DFT (PBE) predicts that Sc2AlN3 (space group C2/m) has a ΔE_f of -1.59 eV/atom.
DFT (PBEsol) predicts that AlGaO₃ (space group Cm, #8) ((001) plane strained biaxially by +2.25%) has a total energy per atom referenced to zero strain of 10.67 meV atom⁻¹ and an average in-plane stress (tensile positive) of 7.836 GPa.
As measured, As4Si2Sr3 (C2/c) has a volume of 26.78 Å³/atom (diffraction). r2SCAN meta-GGA gives As₄Si₂Sr₃ (space group C2/c, #15) an atomic volume of 27.1 Å³ per atom.
WC gives ZnO (space group F-43m) (-3% biaxial strain in the (110) plane) a total energy per atom referenced to zero strain of 13.91 meV atom⁻¹ and an average in-plane stress (tensile positive) of -6.061 GPa.
As measured, CdSnAs2 (I-42d) has a Young's modulus of 75 GPa and a transverse speed of sound of 2.06 km/s. DFT (PBEsol) gives cadmium tin arsenide (space group P4̄m2, #115) a Hill-averaged shear modulus G_H of 21.64 GPa, a VRH-averaged elastic modulus E of 57.40 GPa, a relative total energy (I4̄2d phase taken as zero) of 24.64 meV atom⁻¹, a ν (Hill average) of 0.326, a polycrystalline longitudinal sound velocity of 3.855 km s⁻¹ and a polycrystalline transverse sound velocity of 1.959 km s⁻¹.
DFT (PBEsol) gives CaCo₂O₅Sr (space group Pmmm, #47) a unit cell dimension a of 3.582 Å, a b-axis length of 5.367 Å, a unit cell dimension c of 5.393 Å, a ρ_calc of 5.215 g/cm³ and an avg. NN distance r_NN of 1.983 Å.
rev-vdW-DF2 predicts that O₆Sn₅Zn (space group P4mm, #99) has a ΔE_f of -1.39 eV/atom.
MS2 gives BaHf₂O₆Sr (space group P4/mmm, #123) ((110) plane strained biaxially by +1.6%) a m_e* of 0.48 mₑ.
DFT (PBEsol) gives Al₄Co₁₅ (space group P4/mmm, #123) ((001) plane strained biaxially by -2%) a unit cell dimension a of 3.475 Å, a unit cell dimension c of 17.58 Å, a ρ_calc of 7.761 g/cm³, an avg. NN distance r_NN of 2.420 Å, a shortest bond length from Al to its first coordination sphere of 2.457 Å and a first-shell Al bond distance (max.) of 2.524 Å.
DFT (PBEsol) gives ZrSiS (space group P4/nmm) (-1.2% biaxial strain in the (001) plane) a strain component in the direction normal to (001) of 0.790 %.
PBE+U predicts that Mn₄O₁₃Sn₄ (space group F4̄3m, #216) has a magnetic moment per atom of 0.48 μB per atom.
rev-vdW-DF2 gives ZnGeO2 (space group P4mm) (on the lattice of PtGeO2) a m_e* of 0.55 mₑ.